Computed values

InSiSrZn2 (#107) / WC / DOS near EF (about ±0.2 eV): 0.235 states/eV per atom
Mo2NbV (#123) / r2SCAN / DOS near EF (about ±0.2 eV): 0.663 states/eV per atom / average band velocity magnitude at EF: 6.817 10⁵ m/s / direction-averaged ωp: 7.951 eV / free-carrier plasma energy in the ab plane: 7.913 eV / bare c-axis plasma frequency ωp,c: 8.025 eV / direction-averaged resistivity scaling figure of merit (ρ0λ): 6.397 10⁻¹⁶ Ω m²
BBaPRu2 (#107) / r2SCAN+D3(BJ)-ATM / DOS near EF (about ±0.2 eV): 0.220 states/eV per atom
HfP2Sc (#141) / LDA / DOS near EF (about ±0.2 eV): 0.344 states/eV per atom
Ni4RhTa (#216), +1.5% (001) biaxial strain, out-of-plane dimension fixed / LDA / DOS near EF (about ±0.2 eV): 1.204 states/eV per atom
AlB2Mn2 MAB phase (#65) / r2SCAN / DOS near EF (about ±0.2 eV): 0.319 states/eV per atom / spin polarization around the Fermi energy: 65.50 % / maximum site-projected spin moment: 0.534 Bohr magnetons; vs experiment: ordered moment = 0.71 μB (for Mn, 1.6 K, neutron powder diffraction)
PbSi7 (#146) / r2SCAN / DOS near EF (about ±0.2 eV): 0.119 states/eV per atom / arithmetic mean of the Voigt and Reuss shear moduli: 58.07 GPa / Hill-averaged Young's modulus: 138.9 GPa / stiffness matrix element C11: 150.4 GPa / stiffness matrix element C12: 32.76 GPa / stiffness matrix element C13: 44.23 GPa
NbSi2Ti2 (#127) / HSE06 / DOS near EF (about ±0.2 eV): 0.340 states/eV per atom
O2V(R), (110) biaxial strain, ε = +1.5% / rev-vdW-DF2 / DOS near EF (about ±0.2 eV): 0.564 states/eV per atom / spin polarization around the Fermi energy: 95.84 % / maximum site-projected spin moment: 1.071 Bohr magnetons
NiSi4Ti (#123) / WC / DOS near EF (about ±0.2 eV): 0.367 states/eV per atom
Mg6AgSn (P4/mmm) / optB88-vdW (remark: doubtful) / DOS near EF (about ±0.2 eV): 0.360 states/eV per atom
Cl6RhSr (#166) / PBEsol / DOS near EF (about ±0.2 eV): 0.772 states/eV per atom / stiffness matrix element C11: 7.25 GPa / stiffness matrix element C12: 4.98 GPa / stiffness matrix element C13: 18.93 GPa / stiffness matrix element C33: 70.48 GPa / stiffness matrix element C44: 16.49 GPa
As2Ba2CuNi (#187), with the lattice vectors of Ba2NiAuAs2 / PBEsol / DOS near EF (about ±0.2 eV): 0.600 states/eV per atom / spin polarization around the Fermi energy: -12.95 % / maximum site-projected spin moment: 0.111 Bohr magnetons / direction-averaged ωp: 2.765 eV / free-carrier plasma energy in the ab plane: 3.376 eV / direction-averaged resistivity scaling figure of merit (ρ0λ): 25.67 10⁻¹⁶ Ω m²
CrNb5 (#65), pressure: 15 GPa / r2SCAN+rVV10 / DOS near EF (about ±0.2 eV): 1.121 states/eV per atom
V2CuS4 (Imm2), at 10 GPa / PBEsol / DOS near EF (about ±0.2 eV): 0.586 states/eV per atom
Cl6CrCsNa (#149) / r2SCAN (remark: doubtful: the run may have ended in a false, metastable or unconverged electronic or spin state) / DOS near EF (about ±0.2 eV): 0.901 states/eV per atom / spin polarization around the Fermi energy: 87.69 %